Computed values

At the r2SCAN+rVV10 level, ordered Mg0.5Cd0.5Se in Pmn21, #31 shows a volume of 27.2 Å^3/atom.
According to PBEsol, of the electrons alone, at long wavelengths, double perovskite Ca2InTaO6 has a RI of 2.138 and a linear birefringence of 0.029.
According to perturbation theory (r2SCAN), Tl2Cu2SnTe4 in Fmm2, #42 has an electronic relative permittivity ε_el provided to AMSET of 16.3.
According to r2SCAN, for the best-conducting or the mean polarisation, HfGeTe in P4/nmm, #129 (remark: above a zero of ε1 at 0.98 eV that is too damped to count) has a lowest plasmon energy ħω_p (highest-conductivity or averaged polarization) of 18.61 eV.
According to DFT-r2SCAN, scheelite ZrGeO4 (remark: without LO-TO splitting) has an ω_max(Γ) of 794 cm-1. Experiment gives ZrGeO4 (I41/a) a highest zone-centre phonon of 802 cm⁻¹ (powder, Raman spectroscopy).
At the the Boltzmann equation for a metal (on r2SCAN's electron-phonon coupling, with PBEsol's spin-orbit correction) level, Ti2Re in P-3m1, #164 shows a r2SCAN electron mean free path at room temperature, including any spin-orbit correction of 5.4 nm, a ρ_ph(300 K) of 23.77 μΩ·cm, a r2SCAN square-wire resistivity ρ (w = 8 nm, T = 300 K, any SOC correction included) of 20.0 μΩ·cm, a Drude momentum relaxation time of electrons at room temperature in r2SCAN, with any spin-orbit coupling correction included of 11.2 fs, a resistivity anisotropy ρ_max/ρ_min (r2SCAN, with any spin-orbit correction) of 2.40 and a r2SCAN electron-phonon resistivity at room temperature in the lowest-resistivity direction, including any SOC correction of 14.52 μΩ·cm.
According to DFT-HSE06, BaSrTa2O7 in Immm has a net magnetization of 0.00 μB per atom.
According to a thermal average over PBEsol's bands (fitted to HSE06's), AlN has a m*_h,cond (HSE06 bands) of 0.961 m_0.
According to DFT-PBEsol, Ti2CuSb3 (111) in P-4m2, #115 has an E_vac − E_F of 4.43 eV.
At the DFT-r2SCAN level, Sr3Ag4Sb4 in Immm, #71 shows a mass per unit volume of 6.75 g/cm³, a formation energy with respect to competing phases of 14 meV/atom, a cohesion energy of 3.16 eV atom⁻¹ and an electronic density of states at the Fermi level N(E_F) of 0.15 per eV per atom.
At the r2SCANh level, RaTi6O13 in P-1 shows a ΔE_f of -3.39 eV atom⁻¹.
According to r2SCAN+U, Sr2Co(SO3)3 in P-1, #2 has a mass per unit volume of 3.68 g/cm³ and a formation energy with respect to competing phases of 161 meV/atom.